Calculated properties

CoNi3Ge2Si2 (P4mm) by DFT-PBEsol => average volume per atom 11.9 Å^3/atom
Pt₂SiGe (Pmc2₁), -0.75% [100] uniaxial strain by PET-OMAD-S (machine-learned potential) => average volume per atom 15.5 Å^3/atom
Ge (Cmcm) by DFT-PBEsol => average volume per atom 24.6 Å^3/atom; vs measured: Ge (Fd-3m): volume 22.63 Å³/atom (diffraction)
NbB₂ (P6/mmm), under 16 GPa pressure by DFT-PBE => average volume per atom 8.8 Å^3/atom